Experimentally, LaCo2B2 (I4/mmm) has a band gap of 0 eV (metallic, no gap). Within DFT (r2SCAN), LaCo2B2 in I4/mmm is found to have a calculated band gap Eg of 0.00 eV. Bi₂SeSi₂ in P3̄ was studied in r2SCAN+rVV10, where its calculated band gap Eg equals 0.00 eV. Measurements on S3SnZr (Pnma) find a band gap of 1.21 eV (powder, optical measurement). Within an optimally tuned hybrid with spin-orbit coupling, S₃SnZr in Pnma is found to have a calculated band gap Eg of 1.70 eV. Within DFT (r2SCAN), O₆Re₂Ru in P2₁/c is found to have a calculated band gap Eg of 0.00 eV. Within DFT (r2SCAN), BaCd2(AsO4)2 in R-3 is found to have a calculated band gap Eg of 2.68 eV. Bi₂CaGe in I4̄2d was studied in r2SCAN+rVV10, where its calculated band gap Eg equals 0.00 eV. Within hybrid DFT (HSE06), AsBO₃ in R3 is found to have a calculated band gap Eg of 5.43 eV. Within r2SCAN+rVV10, Mo₃NiTe₃ in P2₁/m is found to have a calculated band gap Eg of 0.00 eV. Within DFT (r2SCAN), Ag₃Al₂La₃ in Pm is found to have a calculated band gap Eg of 0.00 eV. Within r2SCAN+rVV10, WSi2O7 in C2 is found to have a calculated band gap Eg of 2.74 eV. Within hybrid DFT (HSE06), Mg₂N₃Nb in P2₁/c is found to have a calculated band gap Eg of 2.22 eV. Within r2SCAN+rVV10, Ag₅KSeTe₂ in P4₂/mnm is found to have a calculated band gap Eg of 0.00 eV.